Calculated properties

bismuthinite (bismuth sulfide) in Pnma, no. 62 by PBE+D3 -> unit-cell edge length a 11.134 Å, b 3.980 Å, c-axis lattice parameter 10.966 Å [experimental value: a = 11.322 Å (powder X-ray diffraction, on the paper's own axes)]
H4B2O4 in P21/c by PBE0 -> unit-cell edge length a 8.807 Å, b 7.651 Å, c-axis lattice parameter 8.107 Å, lattice angle β 126.37 °
Co3Al2Si3O12 garnet by revTPSS -> unit-cell edge length a 11.462 Å [experimental value: a = 11.459 Å (diffraction)]
ZnBr2 in I41/acd by r2SCAN0 -> unit-cell edge length a 11.801 Å, c-axis lattice parameter 21.549 Å [experimental value: a = 11.389, c = 21.773 Å (diffraction)]
Cs2ZnGe3Se8 in P212121, no. 19 by SCAN -> unit-cell edge length a 7.615 Å, b 12.878 Å, c-axis lattice parameter 17.823 Å [experimental value: a = 7.576, b = 12.619, c = 17.654 Å (293 K, diffraction, on the paper's own axes)]
farringtonite Mg3(PO4)2 in P21/c by HSE06 -> unit-cell edge length a 5.077 Å, b 8.245 Å, c-axis lattice parameter 8.860 Å, lattice angle β 120.45 ° [experimental value: a = 5.079 Å (298 K, powder XRD, on the paper's own axes)]
Cs2HgSe2 in Pbam by HSE06 -> unit-cell edge length a 8.396 Å, b 10.575 Å, c-axis lattice parameter 4.826 Å [experimental value: a = 8.185, b = 10.33, c = 4.711 Å (100 K, diffraction, on the paper's own axes)]
tricalcium tungstate (Ca3WO6) in P21/c, no. 14 by revPBE -> unit-cell edge length a 5.616 Å, b 5.894 Å, c-axis lattice parameter 9.889 Å, lattice angle β 124.49 ° [experimental value: a = 5.54, b = 5.79 Å (powder XRD, on the paper's own axes)]
Cr2GeC MAX phase in P63/mmc by r2SCAN+rVV10 -> unit-cell edge length a 2.998 Å, c-axis lattice parameter 11.926 Å [experimental value: a = 2.95, c = 12.08 Å (MAX phase)]
powellite (calcium molybdate) by r2SCAN -> unit-cell edge length a 5.226 Å, c-axis lattice parameter 11.383 Å [experimental value: a = 5.23, c = 11.44 Å]
CsCdAuS2 in Cmme, no. 67 by HSE06+D3 -> unit-cell edge length a 6.468 Å, b 13.784 Å, c-axis lattice parameter 6.004 Å [experimental value: a = 6.583, b = 14.055, c = 6.037 Å (diffraction, on the paper's own axes)]
Heusler Co2TiSn in Fm-3m by PBEsol -> unit-cell edge length a 6.006 Å [experimental value: a = 6.07 Å (L2_1 full Heusler)]
ErPt2 Laves phase by HSEsol -> unit-cell edge length a 7.529 Å [experimental value: a = 7.575 Å (diffraction)]
hexagonal rhenium diboride in P63/mmc, no. 194 by RPBE -> unit-cell edge length a 2.924 Å, c-axis lattice parameter 7.520 Å [experimental value: a = 2.901, c = 7.482 Å (hexagonal ReB2 type, powder X-ray diffraction)]
rhombohedral cesium germanium chloride in R3m, no. 160 by BLYP (remark: it relaxed far from the starting structure) -> unit-cell edge length a 7.797 Å, c-axis lattice parameter 11.372 Å
LiSrBO3 in P21/c, no. 14 by r2SCAN0 -> unit-cell edge length a 6.462 Å, b 6.662 Å, c-axis lattice parameter 7.657 Å, lattice angle β 122.77 ° [experimental value: a = 6.476, b = 6.684 Å (diffraction, on the paper's own axes)]
Ce15B8N25 in R-3c, no. 167 by revPBE+D3 -> unit-cell edge length a 13.977 Å, c-axis lattice parameter 20.677 Å [experimental value: a = 14.5, c = 21.155 Å (diffraction)]
β-SrCN2 in R-3m by PBE+D3 -> unit-cell edge length a 3.964 Å, c-axis lattice parameter 15.148 Å [experimental value: a = 3.973, c = 15.028 Å (293 K, diffraction)]
MnI2 in P-3m1 by BLYP (remark: it relaxed far from the starting structure) -> unit-cell edge length a 4.280 Å, c-axis lattice parameter 12.366 Å [experimental value: a = 4.16, c = 6.82 Å (CdI2 type)]
Ir3Ge7-type molybdenum antimonide by B3LYP -> unit-cell edge length a 9.730 Å [experimental value: a = 9.559 Å (cubic Ir3Ge7-type, single crystal, X-ray diffraction)]
YAg2 in I4/mmm, no. 139 by PBE+D3 -> unit-cell edge length a 3.682 Å, c-axis lattice parameter 9.161 Å [experimental value: a = 3.701, c = 9.201 Å (MoSi2 type)]
rhombohedral bismuth telluride in R-3m, no. 166 by PBE -> unit-cell edge length a 4.441 Å, c-axis lattice parameter 33.145 Å [experimental value: a = 4.384, c = 30.45 Å (rhombohedral, X-ray powder diffraction)]
magnesium silicide (Mg2Si) in Fm-3m, no. 225 by optB86b-vdW -> unit-cell edge length a 6.341 Å [experimental value: a = 6.338 Å (300 K)]
rock-salt europium telluride in Fm-3m, no. 225 by rVV10 -> unit-cell edge length a 6.536 Å [experimental value: a = 6.6 Å (NaCl type, 298 K)]
Ba4Ge3S9Cl2 in P63, no. 173 by RPBE -> unit-cell edge length a 10.233 Å, c-axis lattice parameter 12.464 Å [experimental value: a = 9.82, c = 12.054 Å (hexagonal)]
Ag7AsS6 in P213 by r2SCAN0 -> unit-cell edge length a 10.531 Å [experimental value: a = 10.475 Å (diffraction)]
SmPd2Al3 in P6/mmm, no. 191 by revTPSS -> unit-cell edge length a 5.377 Å, c-axis lattice parameter 4.214 Å [experimental value: a = 5.413, c = 4.2 Å (diffraction)]
YB4 in P4/mbm by revTPSS -> unit-cell edge length a 7.076 Å, c-axis lattice parameter 3.998 Å [experimental value: a = 7.111 Å (UB4 type, single crystal, 298 K)]
Tl2TeI6 in P21/c, no. 14 by vdW-DF3-opt2 -> unit-cell edge length a 7.675 Å, b 8.242 Å, c-axis lattice parameter 13.559 Å, lattice angle β 123.64 ° [experimental value: a = 7.765, b = 8.174, c = 13.756 Å (X-ray powder diffraction, on the paper's own axes)]
Magnéli phase V5O9 in P-1 by B3LYP -> unit-cell edge length a 5.544 Å, b 6.991 Å, c-axis lattice parameter 8.492 Å, angle between the b and c axes 70.79 °, lattice angle β 75.08 °, lattice angle γ 72.18 ° [experimental value: a = 5.467, b = 7.007 Å (X-ray diffraction, on the paper's own axes)]
BaAg2SnS4 in I222 by r2SCAN -> unit-cell edge length a 6.858 Å, c-axis lattice parameter 8.202 Å [experimental value: a = 6.854, b = 7.127, c = 8.117 Å (diffraction, on the paper's own axes)]
D-type erbium(III) sulfide by optB88-vdW -> unit-cell edge length a 10.090 Å, b 3.970 Å, c-axis lattice parameter 17.513 Å, lattice angle β 98.65 °